First-principles data

Task: estimate the MACE-MPA-0 (machine-learned potential) result for rhombohedral ordered HgS0.8Se0.2 (No. 160).
Answer: shear modulus (Hill average) 14.10 GPa, Young's modulus (Hill average) 38.36 GPa, elastic constant C11 65.49 GPa, elastic constant C12 38.74 GPa, elastic constant C13 31.38 GPa and elastic constant C33 78.79 GPa

Task: estimate the PET-OMAD-S (machine-learned potential) result for cubic zirconium(IV) carbide (No. 216) (in the SnC lattice).
Answer: shear modulus (Hill average) 42.23 GPa, Young's modulus (Hill average) 116.0 GPa, elastic constant C11 190.5 GPa, elastic constant C12 134.1 GPa and elastic constant C44 55.32 GPa
As measured, unstrained ZrC (Fm-3m) has a shear modulus of 162 GPa. As measured, unstrained ZrC (cubic, Fm-3m) has a Young's modulus of 407 GPa (293 K, polycrystal average from single-crystal data).

Q: What does PET-OMat-S (machine-learned potential) give for tetragonal Fe-Pd-Co compound FePdCo2 (No. 123)?
A: The shear modulus (Hill average) is 76.87 GPa, the Young's modulus (Hill average) is 200.3 GPa, the elastic constant C11 is 234.2 GPa, the elastic constant C12 is 157.2 GPa, the elastic constant C13 is 134.3 GPa and the elastic constant C33 is 211.7 GPa.

Task: estimate the rigid-ion Morse (force field) result for tetragonal barium zirconium tin oxide Ba3Zr2SnO9 (No. 123).
Answer: shear modulus (Hill average) 100.9 GPa, Young's modulus (Hill average) 253.1 GPa, Poisson's ratio (Hill average) 0.254, longitudinal speed of sound in a polycrystal 6.850 km/s, transverse speed of sound in a polycrystal 3.933 km/s and elastic Debye temperature 532.8 K

Task: estimate the PET-OMAD-S (machine-learned potential) result for In2GaSb2As (Imm2).
Answer: shear modulus (Hill average) 21.43 GPa, Young's modulus (Hill average) 55.54 GPa, Poisson's ratio (Hill average) 0.296, Vickers hardness (empirical estimate) 3.235 GPa, longitudinal speed of sound in a polycrystal 3.625 km/s and transverse speed of sound in a polycrystal 1.951 km/s

Task: estimate the PET-OMAD-S (machine-learned potential) result for In4PbTe3 (I4/mcm).
Answer: shear modulus (Hill average) 14.40 GPa, Young's modulus (Hill average) 37.67 GPa, elastic constant C11 50.07 GPa, elastic constant C12 29.41 GPa, elastic constant C13 18.68 GPa and elastic constant C33 60.36 GPa

Task: estimate the MACE-MPA-0 (machine-learned potential) result for GaAlSe3 (R-3c).
Answer: shear modulus (Hill average) 19.15 GPa, Young's modulus (Hill average) 50.95 GPa, elastic constant C11 100.5 GPa, elastic constant C12 55.67 GPa, elastic constant C13 25.87 GPa and elastic constant C33 61.99 GPa

Q: What does optB86b-vdW give for aluminium arsenide?
A: The shear modulus (Hill average) is 39.58 GPa, the Young's modulus (Hill average) is 99.88 GPa, the elastic constant C11 is 105.5 GPa, the elastic constant C12 is 52.04 GPa and the elastic constant C44 is 51.51 GPa.
Experiment gives AlAs (F-43m) a shear modulus of 42.4 GPa, a Young's modulus of 116 GPa, a C11 of 119.9 GPa (zincblende), a C12 of 57.2 GPa (zinc blende, 300 K) and a C44 of 57.2 GPa (zinc blende, 300 K).

Q: What does PET-OMat-S (machine-learned potential) give for cubic Al-Ti compound Al2Ti (No. 225)?
A: The shear modulus (Hill average) is 15.16 GPa, the Young's modulus (Hill average) is 42.58 GPa, the elastic constant C11 is 86.86 GPa, the elastic constant C12 is 68.37 GPa, the elastic constant C44 is 21.11 GPa and the Poisson's ratio (Hill average) is 0.405.

Q: What does PET-OMAD-S (machine-learned potential) give for 6H-carborundum (No. 186) (initialized in the P63mc phase)?
A: The shear modulus (Hill average) is 175.8 GPa, the Young's modulus (Hill average) is 413.6 GPa, the elastic constant C11 is 468.9 GPa, the elastic constant C12 is 113.5 GPa, the elastic constant C13 is 56.69 GPa and the elastic constant C33 is 524.1 GPa.
Experimentally, it has a shear modulus of 194 GPa (6H, ceramic, representative of fully dense polycrystal), a Young's modulus of 470 GPa (6H, single crystal, 298 K, indentation on basal plane; platelets with minor 4H, indentation elastic recovery), a C11 of 500 GPa (6H, 70 to 300 K), a C12 of 111 GPa (6-layer polytype, single crystal, 300 K), a C13 of 52 GPa (6H) and a C33 of 564 GPa (6H, 300 K, ultrasonic resonance).

Task: estimate the PBEsol result for cubic barium aluminum tantalate (No. 225) (initialized in the C2/m phase).
Answer: shear modulus (Hill average) 104.6 GPa, Young's modulus (Hill average) 261.9 GPa, elastic constant C11 275.1 GPa, elastic constant C12 126.1 GPa and elastic constant C44 131.4 GPa

Q: What does PET-MAD-S 1.6 (machine-learned potential) give for Hf3Ge3N8 (C2)?
A: The shear modulus (Hill average) is 57.61 GPa, the Young's modulus (Hill average) is 153.2 GPa, the Poisson's ratio (Hill average) is 0.329, the longitudinal speed of sound in a polycrystal is 5.229 km/s, the transverse speed of sound in a polycrystal is 2.639 km/s and the elastic Debye temperature is 380.5 K.